formula  symmetry  functional  result  experimental value
SnGe4S5  Cm  DFT-PBEsol  density 4.663 g/cm³; mean distance to the nearest neighbour 2.563 Å; lattice constant a 6.624 Å; lattice constant b 19.15 Å; lattice constant c 3.873 Å; β of the conventional cell 124.3 °  -
lanthanum aluminum phosphide La<sub>3</sub>AlP  Pm-3m  DFT-PBEsol  density 4.721 g/cm³; mean distance to the nearest neighbour 2.981 Å; lattice constant a 5.507 Å; mean distance from the P site to its 6 nearest neighbours 2.753 Å  -
cadmium copper sulfide CdCuS<sub>2</sub>  P3m1  DFT-PBEsol  density 4.866 g/cm³; mean distance to the nearest neighbour 2.337 Å; lattice constant a 3.842 Å; lattice constant c 12.82 Å; mean distance from the Cu site to its 4 nearest neighbours 2.278 Å  -
h-WO<sub>3</sub>  P6/mmm  DFT-PBE  density 6.293 g/cm³; mean distance to the nearest neighbour 1.915 Å; lattice constant a 7.442 Å; lattice constant c 3.826 Å; shortest distance from W to another atom 1.913 Å  a = 7.298, c = 3.899 Å (diffraction); WO3 (P21/c): density 7.16 g/cm³